La$_3$NbO$_7$ [Cmcm, No. 63] was studied in PBEsol, where its average volume per atom equals 14.6 A^3/atom. When it is measured, the volume is 15.01 Å³/atom (diffraction). Within HSEsol, Ag$_2$PS$_3$ [Imm2, No. 44] is found to have a min. optical phonon freq. at Γ (imag. as negative) of 46.33 cm-1. Within rSCAN, CsAgHfF$_6$ [P312, No. 149] is found to have a calculated band gap E$_g$ of 3.89 eV. YLaPdCu [F-43m, No. 216] was studied in PBEsol, where its min. optical phonon freq. at Γ (imag. as negative) equals 53.13 cm-1.